{"compound": "SrAl2Se4", "space_group": "No. 66", "method": "HSE", "calculated smallest direct band-gap energy Eg,dir [eV]": 4.15}
{"compound": "Ca(IO3)2", "space_group": "P-3", "method": "HSE", "calculated smallest direct band-gap energy Eg,dir [eV]": 5.59}
{"compound": "fergusonite lanthanum niobate", "method": "HSE", "calculated smallest direct band-gap energy Eg,dir [eV]": 5.44, "expt.": "band gap = 4.35 eV (monoclinic fergusonite, powder, UV-vis diffuse reflectance)"}
{"compound": "Gd4N2S3", "space_group": "No. 58", "method": "GGA-PBE", "calculated smallest direct band-gap energy Eg,dir [eV]": 1.55}
{"compound": "SrPbF6", "space_group": "P42/mcm", "method": "HSE", "calculated smallest direct band-gap energy Eg,dir [eV]": 5.48}
{"compound": "Sr2HfS4", "space_group": "I4/mmm", "method": "HSE", "calculated smallest direct band-gap energy Eg,dir [eV]": 1.66}
{"compound": "KZrF5", "space_group": "No. 123", "method": "HSE", "calculated smallest direct band-gap energy Eg,dir [eV]": 8.16, "volumetric mass density [g/cm³]": 2.72, "energy relative to competing phases [meV per atom]": 43}
{"compound": "PbHgF4", "space_group": "P4/mmm", "method": "r2SCAN+rVV10", "calculated smallest direct band-gap energy Eg,dir [eV]": 3.01}
{"compound": "CsInSn2Te6", "space_group": "No. 1", "method": "GGA-PBEsol", "calculated smallest direct band-gap energy Eg,dir [eV]": 0.94}
{"compound": "thorium oxyfluoride", "space_group": "No. 141", "method": "HSE", "calculated smallest direct band-gap energy Eg,dir [eV]": 6.98}
{"compound": "C12N8S2", "space_group": "No. 12", "method": "r2SCAN+D4", "calculated smallest direct band-gap energy Eg,dir [eV]": 1.77}
{"compound": "NaCrBr3", "space_group": "No. 62", "method": "r2SCAN+rVV10", "calculated smallest direct band-gap energy Eg,dir [eV]": 0.16}
{"compound": "AgMgGaTe3", "space_group": "No. 8", "method": "HSE", "calculated smallest direct band-gap energy Eg,dir [eV]": 1.05}
{"compound": "TlAuTe2", "space_group": "No. 127", "method": "HSE", "calculated smallest direct band-gap energy Eg,dir [eV]": 0.90}
{"compound": "Cs2Te", "space_group": "P63/mmc", "method": "HSE", "calculated smallest direct band-gap energy Eg,dir [eV]": 2.57, "expt.": "Cs2Te (Pnma): band gap = 3.3 eV"}
{"compound": "Mg3SiS4Br2", "space_group": "No. 141", "method": "HSE", "calculated smallest direct band-gap energy Eg,dir [eV]": 1.38}
{"compound": "TlNbF6", "space_group": "No. 225", "system": "spin polarisation off", "method": "r2SCAN+U", "calculated smallest direct band-gap energy Eg,dir [eV]": 4.61}
{"compound": "CuScS2", "space_group": "R-3m", "method": "HSE", "calculated smallest direct band-gap energy Eg,dir [eV]": 3.18, "expt.": "CuScS2 (P3m1): smallest direct gap = 2.3 eV (optical absorption)"}
{"compound": "arsenic trioxide", "space_group": "No. 150", "method": "HSE06+D3", "calculated smallest direct band-gap energy Eg,dir [eV]": 4.79, "volumetric mass density [g/cm³]": 3.72, "energy relative to competing phases [meV per atom]": 82, "expt.": "As2O3 (arsenolite (cubic), Fd-3m): density = 3.865 g/cm³ (298 K); As2O3 (monoclinic, P21/c): band gap = 4.0 eV"}
{"compound": "K3CuC4", "space_group": "No. 72", "method": "HSE", "calculated smallest direct band-gap energy Eg,dir [eV]": 4.06}
{"compound": "K4PtTeSe4", "space_group": "No. 47", "method": "HSE", "calculated smallest direct band-gap energy Eg,dir [eV]": 1.63}
{"compound": "TlMo2F7", "space_group": "Fm-3m", "method": "r2SCAN+U", "calculated smallest direct band-gap energy Eg,dir [eV]": 1.81}
{"compound": "Sr4VO5", "space_group": "R-3m", "method": "r2SCAN+U+rVV10", "calculated smallest direct band-gap energy Eg,dir [eV]": 1.93}
{"compound": "cubic rubidium calcium bromide", "method": "HSE", "calculated smallest direct band-gap energy Eg,dir [eV]": 5.63}
{"compound": "ScVN2", "space_group": "No. 194", "method": "HSE", "calculated smallest direct band-gap energy Eg,dir [eV]": 0.58}
{"compound": "CsZnAs", "space_group": "No. 194", "method": "HSE", "calculated smallest direct band-gap energy Eg,dir [eV]": 1.14}
{"compound": "silver tantalate", "space_group": "No. 63", "method": "HSE", "calculated smallest direct band-gap energy Eg,dir [eV]": 3.68}
{"compound": "LuCrSe3", "space_group": "No. 70", "method": "r2SCAN+rVV10", "calculated smallest direct band-gap energy Eg,dir [eV]": 1.18}
{"compound": "CsBaAsP6", "space_group": "P21/m", "method": "HSE", "calculated smallest direct band-gap energy Eg,dir [eV]": 2.25}
{"compound": "CsRb3Se2", "space_group": "Pmc21", "method": "HSE", "calculated smallest direct band-gap energy Eg,dir [eV]": 2.82}
{"compound": "potassium tetraiodoaurate", "space_group": "No. 140", "method": "HSE", "calculated smallest direct band-gap energy Eg,dir [eV]": 1.19, "volumetric mass density [g/cm³]": 4.65, "energy relative to competing phases [meV per atom]": 42}
{"compound": "CaNiO3", "space_group": "No. 62", "method": "HSE", "calculated smallest direct band-gap energy Eg,dir [eV]": 0.77}